Computed values

With r2SCAN+rVV10, we obtain for Li2AlCl5 [P2_1] an enthalpy of formation of -2.0 eV per atom.

Calculations on Y2SiI2 [R-3m] with rev-vdW-DF2 yield a magnetization M of 0.0 μ_B/atom.

With r2SCAN, we obtain for Al2SiO5 [Imm2] an atomic volume of 14 Å³/atom. Experiment gives Al2SiO5 (P-1) a volume of 9.19 Å³/atom (diffraction).

Calculations on K4TaSe4F [P-43m] (gap: G0W0, wavelength: 589, thickness: 500) with r2SCAN with independent particles and G0W0's gap, where absorption reaches 1 per μm (remark: by direct transitions alone, 0.13 eV above the indirect gap) yield a photon energy at which the absorption coefficient reaches 1 μm⁻¹ of 4.58 eV.